Simulation summary

[DFT (PBEsol)] ordered Ga0.75Al0.25As [Pmm2], +3% [100] uniaxial strain: average volume per atom = 23.1 A^3/atom
[DFT (PBE)] PdPt [P-3m1], at the lattice parameters of PdNi: average DOS within approximately ±0.2 eV of the Fermi level = 1.972 states/eV per atom, mean carrier speed at the Fermi energy = 2.724 10⁵ m/s, free-carrier plasma energy averaged over all directions = 6.830 eV, ab-plane unscreened plasma frequency = 6.694 eV, free-carrier plasma energy in the c direction = 7.096 eV, (ρλ)_avg over directions = 4.200 10⁻¹⁶ Ω m²
[Tersoff (force field)] 4H-carborundum, +2% [11-20] uniaxial strain (remark: without LO-TO splitting): highest phonon wavenumber at q = 0 (without LO–TO splitting) = 966 cm-1; vs experiment: unstrained SiC (3C (zinc blende), F-43m): highest zone-centre phonon = 797.5 cm⁻¹ (292 K, FTIR reflectance)
[PET-OMAD-S (machine-learned potential)] Pb2ZrSnO6 [P4/mmm], at 8 GPa: average volume per atom = 13.2 A^3/atom
[PET-OMat-S (machine-learned potential)] Ni2RhAl3 [P4/mmm] (remark: without LO-TO splitting): highest phonon wavenumber at q = 0 (without LO–TO splitting) = 359 cm-1
[DFT (PBEsol)] InGa5As6 [P3m1]: calculated bandgap = 0.00 eV
[AM05] CaFCl [F-43m], on the lattice of PbFCl: average ε∞ = 2.629, mean long-wavelength refractive index = 1.621, ne − no = 0.000; vs experiment: unstrained CaFCl (phase not stated): refractive index = 1.668 (at 589 nm, middle principal value)
[r2SCAN+rVV10] MoSeTe [P-3m1]: calculated direct gap Eg,dir = 1.375 eV
[DFT (PBEsol)] Cd3Ag5 [Pm]: average DOS within approximately ±0.2 eV of the Fermi level = 0.287 states/eV per atom
[DFT (LDA)] BaCuSeF [P4/nmm] (remark: doubtful): total (electronic + ionic) dielectric constant = 12.8
[DFT (PBE)] Co3Pt3Al2 [Fmmm], NSP calculation: average DOS within approximately ±0.4 eV of the Fermi level = 1.250 states/eV per atom
[DFT (PBEsol)] ScGaO3 [R3c] (remark: doubtful): mh* (harmonic average over directions) = 1.971 m_0